Experimentally, unstrained SrTiO3 (cubic perovskite, Pm-3m) has a highest zone-centre phonon of 546 cm⁻¹ (earlier experimental reports). With PET-OMat-S (machine-learned potential), we obtain for cubic SrTiO$_{3}$ in Pm$\bar{3}$m (-1.5% axial strain in the [001] direction) (remark: without LO-TO splitting) a highest zone-center phonon of 534 cm⁻¹. Calculations on WNiP2 in P-3m1 with DFT (PBE) yield a calculated band gap of 0.00 eV. With DFT (LDA), we obtain for tetragonal Ba$_{3}$ZrHf$_{2}$O$_{9}$ in P4/mmm (+1.5% axial strain in the [001] direction) an energy relative to the unstrained cell of 2.972 meV/atom and a uniaxial stress, positive in tension of 4.676 GPa. Calculations on CoPd in R-3m (+1.5% uniaxial strain along [0001]) with PET-OMat-S (machine-learned potential) yield a volume of 13.5 Å³ per atom.